* Sr3MgNb2O9 (space group P-3m1, trigonal): PBE (remark: doubtful) lowest zone-centre optic mode frequency (negative when imaginary) -59.63 cm^-1
* Ag (space group Fm-3m), -1.5% uniaxial strain along [110]: EAM (force field) volume per atom 17 Å^3/atom; vs experiment: unstrained Ag (Fm-3m): volume 17.06 Å³/atom (diffraction)
* Ga3ScAl2N6 (space group P31m), +1% biaxial strain in the (0001) plane, other dimensions held: PET-OMat-S (machine-learned potential) E(ε) − E(0) 3.049 meV per atom, mean in-plane stress (negative in compression) 4.066 GPa
* In2AlSb3 (space group I-4m2): PBE (remark: doubtful) C44 27.18 GPa, ν_VRH 0.277, empirically estimated Vickers hardness 3.124 GPa, longitudinal sound speed in the polycrystalline material 3.652 km s⁻¹, polycrystalline transverse sound velocity 2.030 km s⁻¹, elastic Debye temperature θD 207.2 K
* Fe2PtPd9 (space group P4/mmm, tetragonal): MACE-MPA-0 (machine-learned potential) B0 174 GPa
* AgAl (space group P-6m2, hexagonal), +1.6% (0001) biaxial strain: EAM (force field) (remark: doubtful: it relaxed to a cell whose proportions differ from the given one's by over 8%) E(ε) − E(0) 5.023 meV per atom, mean in-plane stress (negative in compression) 2.804 GPa
* Cu3SSe2 (space group P3m1, trigonal): AM05 DOS near EF (about ±0.4 eV) 0.350 states/eV per atom
* ordered Sc0.75In0.25N (space group P-43m, cubic): PET-OMat-S (machine-learned potential) lowest zone-centre optic mode frequency (negative when imaginary) 153.3 cm^-1
* inverse perovskite Sr3SnO: r²SCAN G_Hill 39.69 GPa, VRH Young's modulus 93.67 GPa, C11 97.07 GPa, C12 24.63 GPa, C44 42.19 GPa
* Ba2ScTaO6 (space group P4/mmm): PBE (remark: doubtful) electron effective mass 0.45 m_0
* Ga5AlAs6 (space group R3, rhombohedral): r²SCAN formation enthalpy -0.5 eV/atom
* CrZrCN (space group P4/mmm, tetragonal): PBE net magnetic moment μ 0.5 μB/atom